DFT results

Calculations on a neutral O interstitial in MgZnIn<sub>4</sub>O<sub>8</sub> [R3m] (28-atom cell) with BEEF-vdW yield a theoretical largest E<sub>g</sub> near the Fermi energy of 0.556 eV and a theoretical gap between the highest occupied and lowest unoccupied levels of 0.556 eV.
Calculations on substitutional Te on the Mg site in rock-salt MgSe (1 in 27) with r2SCAN+rVV10 (remark: doubtful) yield a theoretical largest E<sub>g</sub> near the Fermi energy of 1.060 eV. When undoped MgSe (zinc blende, F-43m) is measured, the band gap is 4.05 eV (300 K).
Calculations on neutral antisite Al on the In sublattice (site 4 of 4) in In<sub>5</sub>Al<sub>3</sub>As<sub>8</sub> [P222] (32-atom cell) with evGW0@r2SCAN yield a theoretical largest E<sub>g</sub> near the Fermi energy of 1.157 eV and a theoretical gap between the highest occupied and lowest unoccupied levels of 1.157 eV.
With mBEEF, we obtain for substitutional In on the Hg site (4-fold site) in Hg<sub>2</sub>TeBr<sub>3</sub> [P2<sub>1</sub>/c] (12.5% In) a theoretical largest E<sub>g</sub> near the Fermi energy of 1.388 eV and a theoretical gap between the highest occupied and lowest unoccupied levels of 0.000 eV. As measured, undoped Hg2TeBr3 (P21/c) has a band gap of 2.03 eV (optical absorption edge).
Calculations on substitutional As on the N site in SbN<sub>2</sub>F<sub>5</sub> [Immm] (1 in 8) with DFT-LDA (remark: doubtful) yield a theoretical largest E<sub>g</sub> near the Fermi energy of 2.113 eV.
Calculations on In<sub>3</sub>GaSe<sub>4</sub> [P1] with B1WC yield a theoretical largest E<sub>g</sub> near the Fermi energy of 1.241 eV and a theoretical gap between the highest occupied and lowest unoccupied levels of 1.241 eV.
With DSH, we obtain for Mg<sub>2</sub>BiVO<sub>6</sub> [Cmcm] a theoretical largest E<sub>g</sub> near the Fermi energy of 5.894 eV and a theoretical gap between the highest occupied and lowest unoccupied levels of 5.894 eV.
With HSE06 hybrid DFT, we obtain for neutral O in an interstitial position in Sc<sub>5</sub>AlN<sub>6</sub> [Pmmm] (48-atom cell) a theoretical largest E<sub>g</sub> near the Fermi energy of 1.265 eV and a theoretical gap between the highest occupied and lowest unoccupied levels of 1.265 eV.
With AK13, we obtain for Be substituting for Zn in chalcopyrite ZnSnAs2 [I-42d] (1 in 8) a theoretical largest E<sub>g</sub> near the Fermi energy of 0.821 eV and a theoretical gap between the highest occupied and lowest unoccupied levels of 0.821 eV. As measured, undoped ZnSnAs2 (chalcopyrite, I-42d) has a band gap of 0.73 eV (at Γ).
Calculations on substitutional Co on the Ru site (next to 5 As and 1 P) in Ru<sub>2</sub>As<sub>3</sub>P [Pm] (1 in 8) with HSE06 hybrid DFT yield a theoretical largest E<sub>g</sub> near the Fermi energy of 0.823 eV, a theoretical gap between the highest occupied and lowest unoccupied levels of 0.823 eV, a total spin moment m<sub>s</sub> of the cell of 1 Bohr magnetons and a maximum spin magnetic moment on a single atom of 1.203 Bohr magnetons.
Calculations on substitutional N on the O site (3-fold site) in LuBiO<sub>4</sub> [C2/c] (1 in 16) with DFT (PBEsol) (remark: doubtful: the result may have an error that comes from the set-up or the analysis) yield a theoretical largest E<sub>g</sub> near the Fermi energy of 0.293 eV.
Calculations on substitutional Ru on the vanadium site in ScVO<sub>4</sub> [C2/c] (1 in 4) with r2SCAN meta-GGA yield a theoretical largest E<sub>g</sub> near the Fermi energy of 0.893 eV and a theoretical gap between the highest occupied and lowest unoccupied levels of 0.521 eV. In the lab, undoped ScVO4 (I41/amd) shows an optical gap of 3.49 eV (77 K, lowest band of the luminescence excitation spectrum).
Calculations on substitutional Si on the C site in BaCF [C2/m] (1 in 8) with DD-RSH-CAM yield a theoretical largest E<sub>g</sub> near the Fermi energy of 5.328 eV and a theoretical gap between the highest occupied and lowest unoccupied levels of 5.328 eV.
Calculations on a neutral In vacancy defect in In<sub>2</sub>Te<sub>5</sub> [C2/m] (35-atom cell) with rVV10 yield a theoretical largest E<sub>g</sub> near the Fermi energy of 0.538 eV and a theoretical gap between the highest occupied and lowest unoccupied levels of 0.000 eV.
With HSE06 hybrid DFT, we obtain for Mg<sub>2</sub>Cd<sub>2</sub>SeTe<sub>3</sub> [C2] a theoretical largest E<sub>g</sub> near the Fermi energy of 2.015 eV and a theoretical gap between the highest occupied and lowest unoccupied levels of 2.015 eV.
Calculations on a neutral In interstitial in In<sub>2</sub>Al<sub>5</sub>P<sub>2</sub>As<sub>5</sub> [Cm] (42-atom cell) with DFT-LDA yield a theoretical largest E<sub>g</sub> near the Fermi energy of 0.542 eV and a theoretical gap between the highest occupied and lowest unoccupied levels of 0.000 eV.
Calculations on substitutional Zr on the Ca site in scheelite-type CaMoO<sub>4</sub> (1 in 4) with DFT (PBEsol) (remark: doubtful: the moment doesn't fit the electron count, so bands are partly filled on this k-mesh) yield a theoretical largest E<sub>g</sub> near the Fermi energy of 2.647 eV and a theoretical gap between the highest occupied and lowest unoccupied levels of 0.000 eV. Experimentally, undoped CaMoO4 (tetragonal scheelite, I41/a) has a band gap of 3.79 eV (powder, UV-vis diffuse reflectance).
Calculations on Sc substituting for Np in a sheet of NpSeO5 (1 in 4) with HSE06 hybrid DFT yield a theoretical largest E<sub>g</sub> near the Fermi energy of 2.487 eV, a theoretical gap between the highest occupied and lowest unoccupied levels of 2.487 eV, a total spin moment m<sub>s</sub> of the cell of 0.000 Bohr magnetons and a maximum spin magnetic moment on a single atom of 0.000 Bohr magnetons.
Calculations on a neutral P vacancy defect in a sheet of GeP (48-atom cell) with HSE06 hybrid DFT (remark: doubtful: a missing or small moment may come from starting with too little spin, or none) yield a theoretical largest E<sub>g</sub> near the Fermi energy of 0.965 eV and a theoretical gap between the highest occupied and lowest unoccupied levels of 0.000 eV.
With DFT (PBEsol), we obtain for a neutral S vacancy (next to 2 Cd and 2 Zn) in CdZn3S2Te2 [Pm] (32-atom cell) a theoretical largest E<sub>g</sub> near the Fermi energy of 0.782 eV and a theoretical gap between the highest occupied and lowest unoccupied levels of 0.782 eV.
With GLLB-SC, we obtain for HgZn<sub>3</sub>Se<sub>4</sub> [Pmn2<sub>1</sub>] a theoretical largest E<sub>g</sub> near the Fermi energy of 1.334 eV and a theoretical gap between the highest occupied and lowest unoccupied levels of 1.334 eV.
With r2SCAN+rVV10, we obtain for Na<sub>5</sub>CuO<sub>2</sub>S [P4/mmm] a theoretical largest E<sub>g</sub> near the Fermi energy of 1.986 eV and a theoretical gap between the highest occupied and lowest unoccupied levels of 1.986 eV.
Calculations on In<sub>2</sub>Ga<sub>4</sub>P<sub>3</sub>As<sub>3</sub> [P1] with r2SCANh yield a theoretical largest E<sub>g</sub> near the Fermi energy of 1.132 eV and a theoretical gap between the highest occupied and lowest unoccupied levels of 1.132 eV.
Calculations on substitutional Be on the B site in CdB<sub>2</sub>GeO<sub>6</sub> [R-3] (1 in 8) with DD-PBE0 yield a theoretical largest E<sub>g</sub> near the Fermi energy of 4.570 eV, a theoretical gap between the highest occupied and lowest unoccupied levels of 1.617 eV, a total spin moment m<sub>s</sub> of the cell of 1 Bohr magnetons and a maximum spin magnetic moment on a single atom of 0.258 Bohr magnetons.